Calculated properties

[BEEF-vdW] C3H12GaN in R3m, at 4 GPa: mean atomic volume = 8 Å³ per atom [expt.: C3H12GaN (R3m) at ambient pressure: volume = 9.78 Å³/atom (150 K, diffraction)]
[GGA-PBEsol] Mg4InSe5 in I4/mmm: formation enthalpy = -1.1 eV per atom